Compound & Symmetry & System & experiment & Method & Remark & Result \\
\hline
Cs2AgTaS4 & Fddd & - & volume 32.40 Å³/atom (diffraction) & DFT-PBE & - & volume 34.6 Å³ per atom \\
WB6 & C2221 & - & - & DFT-PBE & - & formation energy -0.08 eV per atom \\
Li2FeVO4 & Cm & - & - & DFT-r2SCAN & - & density 4.43 g/cm³; energy above competing phases 54 meV/atom \\
trigonal Ba₂La₆O₁₁ & P-3m1, no. 164 & - & - & DFT-HSE06 & - & calculated band gap 4.72 eV \\
triclinic Li₄FeO₅ & P-1, no. 2 & - & - & DFT-r2SCAN & - & density 3.28 g/cm³; energy above competing phases 66 meV/atom; cohesive energy 4.27 eV/atom \\
cubic HoPtSb & F-43m, no. 216 & - & - & DFT-PBE & - & formation energy -1.21 eV per atom \\
tetragonal Ba₃TiS₅ & I4/mcm, no. 140 & - & - & DFT-PBE & - & density 4.08 g/cm³; energy above competing phases 1 meV/atom; cohesive energy 4.83 eV/atom \\
monoclinic PdIF & Pc, no. 7 & - & - & r2SCAN+rVV10 & - & density 6.54 g/cm³; energy above competing phases 74 meV/atom; cohesive energy 3.04 eV/atom \\
TaNbAs & P-3m1 & - & - & DFT-PBE & - & formation energy -0.17 eV per atom \\
rhombohedral Co₃SbO₆ & R3, no. 146 & - & - & r2SCAN+U & - & density 6.31 g/cm³ \\
orthorhombic LaHgAlTe₄ & I222, no. 23 & - & - & DFT-r2SCAN & - & magnetic moment 0.00 μB per atom \\
cubic BaNdCr₂O₆ & Fm-3m, no. 225 & - & - & DFT-PBE & 4f moments left out & magnetic moment 0.00 μB per atom \\
triclinic Na₂Mg(SeO₄)₂·2H₂O & P-1, no. 2 & - & - & r2SCAN+rVV10 & - & magnetic moment 0.00 μB per atom \\
cubic NaYPb & F-43m, no. 216 & - & - & DFT-r2SCAN & - & energy above competing phases 147 meV/atom \\
orthorhombic MgCuZn & Imma, no. 74 & - & - & DFT-r2SCAN & - & density 5.72 g/cm³; energy above competing phases -19 meV/atom; cohesive energy 2.57 eV/atom; states at Fermi level 0.23 per eV per atom \\
rhombohedral LiPbIrF₆ & R3, no. 146 & - & - & DFT-HSE06 & - & calculated least direct gap 4.17 eV \\
CuAlS2 & Pna21 & - & CuAlS2 (chalcopyrite, I-42d): bulk modulus 94 GPa & DFT-r2SCAN & - & bulk modulus 87 GPa \\
Cu3BI6 & C2 & no spin & - & HSE06+D3 & - & calculated band gap 2.52 eV \\
orthorhombic Mn₂TlAsTe & Cmcm, no. 63 & - & - & r2SCAN+rVV10 & - & largest atomic moment 3.98 μB; magnetisation 0.00 T; lead of parallel spins over the best other order -407.8 meV per magnetic atom \\
monoclinic BeAlCrO₄ & C2/m, no. 12 & - & - & DFT-PBE & - & largest atomic moment 2.56 μB; magnetisation 0.00 T; lead of parallel spins over the best other order -3 meV per magnetic atom \\
NaLi3TeO5 & P-1 & - & - & DFT-r2SCAN & - & density 4.20 g/cm³; energy above competing phases 8 meV/atom; cohesive energy 4.08 eV/atom \\
monoclinic AuVO₄ & C2/c, no. 15 & - & - & DFT-r2SCAN & - & shear modulus 45 GPa; Young's modulus 114 GPa \\
triclinic Mn₂TiRuO₆ & P1, no. 1 & - & - & r2SCAN+U & - & largest atomic moment 4.05 μB; magnetisation 0.85 T; lead of parallel spins over the best other order 32 meV per magnetic atom \\
monoclinic AlPO₄ & P2₁, no. 4 & - & AlPO4 (berlinite, P3121): density 2.618 g/cm³ (calculated from X-ray cell) & DFT-HSE06 & - & calculated least direct gap 7.37 eV; density 2.12 g/cm³; energy above competing phases -101 meV/atom \\
tetragonal K₂PtBi₂ & P4/mbm, no. 127 & - & - & r2SCAN+rVV10 & - & density 7.49 g/cm³; energy above competing phases 73 meV/atom; cohesive energy 2.96 eV/atom; states at Fermi level 0.50 per eV per atom \\
monoclinic CdFeMo₂O₈ & P2, no. 3 & - & - & r2SCAN+U & - & density 5.71 g/cm³ \\
orthorhombic Co₂TeO₆ & P2₁2₁2, no. 18 & - & - & DFT-r2SCAN & - & calculated band gap 0.30 eV \\
CdI2-type FeBr₂ & - & - & saturation moment per atom 1.416 μB (in a saturating field, 4.2 K, magnetization above the metamagnetic transition at 3.15 T) & r2SCAN+rVV10 & - & magnetisation 0.00 T \\
VOsP & Pnma & - & - & DFT-r2SCAN & - & density 11.16 g/cm³; energy above competing phases -9 meV/atom; cohesive energy 6.02 eV/atom; states at Fermi level 0.18 per eV per atom \\
monoclinic K₂Mn₂ReO₆ & C2/m, no. 12 & - & - & DFT-r2SCAN & - & formation energy -1.87 eV per atom \\
Li3V4As4 & P4mm & - & - & DFT-r2SCAN & - & largest atomic moment 1.17 μB; magnetisation 0.00 T; size of the spin polarisation at Fermi level 0.0 %; lead of parallel spins over the best other order -71 meV per magnetic atom \\
monoclinic Ag₃PS₄ & C2, no. 5 & - & - & r2SCAN+rVV10 & - & density 4.82 g/cm³; cohesive energy 3.41 eV/atom \\